Calculated properties

| compound | symmetry | system | lab value | theory | remark | result |
|---|---|---|---|---|---|---|
| trigonal GaGeS3 | P-31m, No. 162 | - | - | rev-vdW-DF2 | - | harmonic average of the effective mass of holes over crystal directions 1.027 m_e; GH 17.17 GPa; isotropic Young's modulus in the Voigt–Reuss–Hill (VRH) scheme 44.61 GPa; C11 131.0 GPa; C12 43.24 GPa |
| Pb2Cd4SSe5 | P3m1 | - | - | B3PW91 | - | calculated Eg (direct) 2.265 eV |
| monoclinic B7AlAs2Sb6 | Pm, No. 6 | - | - | r2SCAN meta-GGA | - | ΔHf 0.3 eV/atom |
| chalcopyrite-type ZnGeP2 | - | uniaxial strain ε = +1% along [110] | unstrained ZnGeP2 (chalcopyrite, I-42d): smallest direct gap = 2.37 eV (298 K) | HSE06 hybrid DFT | - | calculated Eg (direct) 2.018 eV; strain energy per atom 0.846 meV/atom; applied uniaxial stress (σ > 0 for tension) 1.361 GPa |
| rhombohedral ordered Mg0.75Zn0.25S0.25Te0.75 | R3m, No. 160 | - | - | PET-OMat-S (machine-learned potential) | - | C44 13.43 GPa; isotropic Poisson ratio (VRH) 0.333; speed of sound (longitudinal, polycrystalline) 3.968 km/s; polycrystalline shear wave velocity 1.986 km/s; ΘD (elastic) 213.0 K |
| orthorhombic sodium uranium oxide Na2UO4 | Pbam, No. 55 | - | - | HSE06 hybrid DFT | - | calculated Eg (direct) 3.896 eV; harmonic average of the effective mass of holes over crystal directions 3.191 m_e |
| Pb2Cd6Se7S | Cm | - | - | r2SCANh | - | calculated band-gap energy 0.8 eV |
| CrB-type NbB | - | (001)-plane biaxial strain: +2.25%, cell clamped out of plane | - | PBEsol+DMFT | - | maximum long-time d-shell magnetic moment in the paramagnetic phase 0.062 μB; highest instantaneous on-site magnetic moment of the d electrons 1.688 μB; quasiparticle mass enhancement 1.075 |
| monoclinic titanium vanadium platinum sulfide TiVPtS6 | Cm, No. 8 | (010) biaxial strain, ε = -3% | - | DFT-LDA | - | magnetization M 0.1 μB/atom |
| monoclinic ruthenium gallium oxide RuGaO4 | P2_1/c, No. 14 | - | - | vdW-DF-cx | - | calculated band-gap energy 0.0 eV |
| NaAgIn2Se4 | Fmm2 | - | - | r2SCANh | doubtful: it includes the strain energy of another functional's geometry | energy relative to the I-4 ordering 17.33 meV/atom |
| BiTe | Fm-3m | - | BiTe (P-3m1): formation enthalpy = -34 kJ/mol (298 K, EMF of concentration cells) | RPA@r2SCAN | - | ΔHf 0.0 eV/atom |
| rhombohedral MgGeO3 | R3, No. 146 | R3 ordered phase, 88% dissimilar pairs | - | GGA-PBEsol | - | ΔE relative to the R-3 ordered structure (25% unlike pairs) 72.91 meV/atom |
| monoclinic PdNi2 intermetallic | C2/m, No. 12 | lattice parameters set to CoNi2 values | - | GGA-PBEsol | - | calculated band-gap energy 0.0 eV |
| orthorhombic scandium titanium germanide Sc2TiGe | Cmcm, No. 63 | - | - | GGA-PBEsol | doubtful: it relaxed to a cell whose proportions differ from the given one's by over 8% | compression modulus 91 GPa |
| MgCo2AsP | Fmm2 | Fmm2 order | - | PET-OMat-S (machine-learned potential) | - | polycrystalline shear wave velocity 2.716 km/s; ΘD (elastic) 375.8 K |
| tetragonal ZnBeGe2N4 | I-42m, No. 121 | - | - | PET-OMAD-S (machine-learned potential) | - | atomic volume 10 Å³ per atom |
| tetragonal Ni2PdAl intermetallic | P4/mmm, No. 123 | - | - | r2SCAN meta-GGA | - | atomic volume 12 Å³ per atom |
| triclinic C5H12Cl2N4OZn | P-1, No. 2 | - | - | DD-PBE0 | - | calculated Eg (direct) 7.841 eV |
| cadmium tin oxide CdSn5O6 | - | sheet | - | r2SCAN meta-GGA | - | unit-cell edge length a 4.134 Å; unit cell dimension b 10.72 Å; ⟨dNN⟩ 2.164 Å; height difference Δz between the highest and lowest atoms 2.374 Å; minimum first-shell distance around Cd 2.179 Å; longest Cd–neighbour distance in the first coordination sphere 2.216 Å |
| tetragonal CuAgCa2S2F2 | P-4m2, No. 115 | lattice parameters set to Sr2AgCuS2F2 values | - | AM05 | - | CBM effective mass 0.29 m_e |
| monoclinic lead mercury tin sulfide Pb2HgSn3S6 | C2/m, No. 12 | - | - | r2SCAN-L | doubtful: it includes the strain energy of another functional's geometry | ΔHf -0.5 eV/atom |
| Mg2SnSiAs4 | I-4 | -2% biaxial strain in the (100) plane | - | BLYP+D3(BJ) | - | harmonic average of the effective mass of holes over crystal directions 0.268 m_e |
| NbWMoSe6 | P3m1 | - | - | rev-vdW-DF2 | - | ΔHf -0.7 eV/atom |